Calculated properties

Within DFT-PBE, MgSc₂Si₂O₈ (space group P3̄c1) (remark: doubtful) is found to have a conduction-band effective mass of 0.60 m_0.
Within rigid-ion Morse (force field), Sc₂MgO₄ (space group R3m) is found to have an elastic stiffness coefficient c44 of 64.96 GPa, a Poisson's ratio (Voigt–Reuss–Hill average) of 0.355, a vL (polycrystal) of 8.278 km/s, a vt (polycrystal) of 3.930 km/s and an elastic Debye temperature θD of 566.7 K.
Within DFT (r2SCAN), β-Si3N4 (space group P63/m) is found to have a calculated min. direct gap of 5.108 eV. In the lab, Si3N4 (c (cubic), Fd-3m) shows a band gap of 4.8 eV.
CaMn₂O₄ (space group C2/c) was studied in DFT-PBE, where its volume per atom equals 12 Å^3/atom. In experiments on CaMn2O4 (Pbcm), the volume is 10.84 Å³/atom (280 K, diffraction).
Ba₃Si₂ (space group P4₃2₁2) was studied in PBE+D3(BJ), where its reciprocal of the direction-averaged inverse hole effective mass equals 0.978 m_0, its isotropic shear modulus μ (Hill approximation) equals 17.44 GPa, its E_VRH equals 44.67 GPa, its elastic stiffness coefficient c11 equals 53.27 GPa and its elastic stiffness coefficient c12 equals 20.13 GPa.
A 2D form of V₂MoReS₈ (uniaxial strain εyy = +3%, y in-plane and ⊥ shortest lattice vector) was studied in DFT-PBEsol, where its vacuum work function equals 5.9 eV.
Within DFT-PBE, Sm₄Fe₃B₅ (space group C2/m) is found to have an E_form of -0.1 eV atom⁻¹.
Ga₂AlP₃ (space group I4̄m2) (under biaxial strain of -0.75% in the (001) plane) was studied in HSE06@PBE, where its calculated VBM–CBM gap equals 2.2 eV.
Within DFT-PBE, rock salt VC (space group Fm3̄m) (external pressure of 3 GPa) is found to have a volume per atom of 9 Å^3/atom. Measurements on VC (Fm-3m) at ambient pressure find a volume of 9.14 Å³/atom (diffraction).
Within HSE03, ordered Sc₀.₇₅Al₀.₂₅N (space group Pm) (cell parameters taken from In₃AlN₄) is found to have a calculated VBM–CBM gap of 3.9 eV.
Within DFT (r2SCAN), NaS (space group P6₃/mmc) is found to have a volume per atom of 27 Å^3/atom. Experiment gives NaS (R-3m) a volume of 26.23 Å³/atom (diffraction).
PdSe (space group Fm3̄m) was studied in DFT-PBEsol, where its near-Fermi-level density of states (DOS, window half-width ≈ 0.2 eV) equals 0.595 states/eV per atom and its Fermi-surface average of vF equals 9.332 10⁵ m/s.
Within PET-OMAD-S (machine-learned potential), Al₅NP₂As₂ (space group R3m) is found to have an incompressibility of 85 GPa.
CaEuAl8 (space group Cmmm) was studied in AM05, where its net magnetization equals 0.7 μ_B/atom.
Within DFT-PBE, a 2D form of CoNiBr₄ is found to have a vacuum work function of 5.9 eV.
Within hybrid DFT (HSE06), Y2Hf2O7 (space group Fd-3m) (on the lattice of Y2Ru2O7) is found to have a calculated VBM–CBM gap of 4.3 eV.